DFT results

Calculations on CaZr2TeO8 (Cmmm) (+1.5% biaxial strain in the (001) plane) with HSEsol yield a theoretical min. direct gap of 4.332 eV, a strain energy of 5.897 meV per atom and an average in-plane stress (tensile positive) of 4.953 GPa. Calculations on orthorhombic sodium tetrachloromercurate (Cmmm) with DFT-HSE06 yield a theoretical min. direct gap of 3.788 eV. With DFT-HSE06, we obtain for MgAg2Te2 (P-3m1) a theoretical min. direct gap of 1.425 eV and a direction-averaged hole mass mh (harmonic mean) of 0.407 m₀. Calculations on NaKInGaF6 (F-43m) (+1.5% shear strain between [001] and [110]) with DFT-HSE06 yield a theoretical min. direct gap of 5.256 eV, a strain energy of 0.152 meV per atom and a shear stress τ of 0.220 GPa. Calculations on scheelite-type hafnium germanate (biaxial ε∥ = +1.2%, (001) plane) with DFT (LDA) yield a theoretical min. direct gap of 4.125 eV. With evGW0@r2SCAN, we obtain for tetragonal scandium copper selenide ScCuSe2 (P-421m) (in the ScCuS2 lattice) a theoretical min. direct gap of 1.740 eV. With optB88-vdW, we obtain for monoclinic calcium copper bismuth telluride CaCuBiTe3 (P21/m) a theoretical min. direct gap of 0.884 eV. Calculations on scheelite-type calcium molybdate (+3% [110] uniaxial strain) with DFT (LDA) yield a theoretical min. direct gap of 3.427 eV. Experiment gives unstrained CaMoO4 (I41/a) a band gap of 4.76 eV (single crystal, optical absorption edge). With DFT-HSE06, we obtain for Mg2PbGeAs4 (I-4) a theoretical min. direct gap of 0.939 eV. Calculations on β-GaS (P63/mmc) (+2% uniaxial strain along [11-20]) with HSE06+D3 yield a theoretical min. direct gap of 2.596 eV, a strain energy of 2.866 meV per atom and a σ (uniaxial, tension positive) of 2.049 GPa. In experiments on unstrained GaS (P63/mmc), the smallest direct gap is 2.8 eV (298 K, approximate one-photon absorption edge). With M06-HF, we obtain for Li3P (Pm-3n) a theoretical min. direct gap of 5.442 eV. With HSE06+D3(BJ), we obtain for rhombohedral GaSCl (R3m) (in the AlSCl lattice) a theoretical min. direct gap of 4.032 eV. With DFT-HSE06, we obtain for monoclinic cesium potassium thallium chloride CsK2TlCl4 (P2/m) (biaxial ε∥ = +0.8%, (001) plane) a theoretical min. direct gap of 5.182 eV, a strain energy of 0.305 meV per atom and an average in-plane stress (tensile positive) of 0.171 GPa. With DFT-HSE06, we obtain for monoclinic SrZrP2O8 (C2/m) a theoretical min. direct gap of 5.936 eV. Calculations on rhombohedral Al4C3 (R-3m) (+2.4% uniaxial strain along [11-20], other dimensions held) with TASK yield a theoretical min. direct gap of 2.665 eV. Calculations on monoclinic ordered Cu2ZnSi0.5Ge0.5S4 (Pm) with AM05 yield a theoretical min. direct gap of 0.905 eV.